Compound & Space group & Case & Theory & Remark & Result & lab value \\
\hline
ordered Sc₀.₂₅In₀.₂₅Ga₀.₅N & Pm, No. 6 & - & HSE06 hybrid DFT & - & calculated minimum direct band gap 2.513 eV & - \\
VW2MoSi8 & Cmmm & - & DFT (PBE) & doubtful: the average over energy may be far from the value at the Fermi level itself, and can even change the other way & density of electronic states g(E) within roughly 0.4 eV on either side of the Fermi level 0.251 states/eV per atom & - \\
Sn5Ge7 & C2 & - & HSE06 hybrid DFT & - & calculated band gap E_g 0.32 eV & - \\
Ge₂SbAlTe₅ & P3m1, No. 156 & ε_biax = +1% in the (0001) plane & rev-vdW-DF2 & - & out-of-plane strain ε_⊥ for the (0001) orientation -0.996 % & - \\
YFeCo₃C & P6/mmm, No. 191 & - & DFT (PBE) & - & lattice parameter a 5.046 Å; c 6.631 Å & - \\
WMo2 & Fmmm & +2% uniaxial strain along [010], other dimensions held & MACE-MPA-0 (machine-learned potential) & - & energy relative to the unstrained structure 9.065 meV/atom; σ (uniaxial, tension positive) 8.880 GPa & - \\
emplectite CuBiS₂ & - & - & HSE03 & - & calculated minimum direct band gap 1.217 eV & band gap 1.65 eV \\
IrPd₂NiGe₄ & Pm, No. 6 & - & DFT (PBE) & - & atomic volume 15.9 Å^3/atom & - \\
SiC & P3m1 & +3% uniaxial strain along [0001] & DFT (PBEsol) & - & mean lateral strain ε_lat -0.243 % & - \\
ordered W₀.₅Mo₀.₅GeSi & Amm2, No. 38 & - & MACE-MPA-0 (machine-learned potential) & - & ΔE_f -0.22 eV/atom & - \\
ordered AlSe₀.₅S₀.₅ & R3m, No. 160 & - & GW (G0W0 from PBE) & - & calculated minimum direct band gap 3.554 eV & - \\
Ti2SiGe & P-6m2 & -2.4% biaxial strain in the (0001) plane, other dimensions held & optB88-vdW & doubtful & density of electronic states g(E) within roughly 0.2 eV on either side of the Fermi level 0.434 states/eV per atom & - \\
zinc thioindate (ZnIn₂S₄) & - & freestanding sheet, uniaxial strain ε_xx = -1.5%, x ∥ shortest lattice vector & DFT-LDA & - & mean NN distance 2.387 Å; thickness excluding van der Waals radii 9.317 Å; distance from indium to the closest atom in its first coordination shell 2.384 Å; first-shell In bond distance (max.) 2.729 Å; resulting in-plane strain in the transverse direction 0.798 % & - \\
NbO2 & Pa-3 & - & r2SCAN meta-GGA & - & density of electronic states g(E) within roughly 0.4 eV on either side of the Fermi level 0.801 states/eV per atom & - \\
ordered PtGe₀.₅Si₀.₅ & Pmn2₁, No. 31 & ε_biax = +0.5% in the (010) plane & DFT (PBEsol) & - & density of electronic states g(E) within roughly 0.2 eV on either side of the Fermi level 0.249 states/eV per atom & - \\
CoC2N2S2 & - & sheet & r2SCAN meta-GGA & doubtful & electron affinity 5.08 eV & - \\
4H-germanium carbide & - & (0001)-plane biaxial strain: +2%, cell clamped out of plane & MACE-MPA-0 (machine-learned potential) & without LO-TO splitting & highest optical phonon frequency at Γ 662 1/cm & - \\
LuMn4Al8 & I4/mmm & - & DFT (PBEsol) & - & lattice parameter a 8.681 Å; c 4.884 Å; ρ_calc 5.508 g/cm^3; mean NN distance 2.553 Å; distance from aluminum to the closest atom in its first coordination shell 2.507 Å; first-shell Al bond distance (max.) 3.134 Å & - \\
TiHfNbN₃ & P3m1, No. 156 & - & BLYP & - & density of electronic states g(E) within roughly 0.2 eV on either side of the Fermi level 0.391 states/eV per atom & - \\
Fe₂Co₃Ni₃ & P4̄m2, No. 115 & - & DFT-LDA & - & atomic volume 10.2 Å^3/atom & - \\
Y₃V₃Tl₂C₂ & P4̄m2, No. 115 & - & PET-OMat-S (machine-learned potential) & - & ΔE_f -0.10 eV/atom & - \\
NaAsNF & R3m & - & r2SCAN meta-GGA & - & average electron effective mass 0.59 mₑ & - \\
cubic pyrochlore cadmium niobate & - & - & DFT (PBE) & - & atomic volume 13.1 Å^3/atom & volume 12.67 Å³/atom (diffraction) \\
K2OsCl5Br & I4mm & -3% biaxial strain in the (001) plane & DFT (PBE) & - & density of electronic states g(E) within roughly 0.2 eV on either side of the Fermi level 0.586 states/eV per atom; spin polarisation near the Fermi level -99.94 %; maximum site-projected spin moment 1.451 μB; energy relative to the unstrained structure 3.694 meV/atom; average in-plane stress (σ_xx + σ_yy)/2 (tensile > 0) -0.709 GPa & - \\